Calculated properties

r2SCAN+SOC predicts that Ag1 Ca1 In2 (space group R3m) has an atomic volume of 26.4 Å³/atom.

DFT (LDA) predicts that Co1 Ge1 V1 (space group P63/mmc) has an atomic volume of 11.7 Å³/atom.

DFT (LDA) predicts that O5 Ta2 (space group Cmmm) (at 1.5 GPa) has an atomic volume of 13.5 Å³/atom. Experiment gives O5 Ta2 (Pmmm) at ambient pressure a volume of 12.73 Å³/atom (diffraction).

DFT (LDA) predicts that Bi2 Br1 O4 Sc1 (space group P4/mmm) has an atomic volume of 15.8 Å³/atom.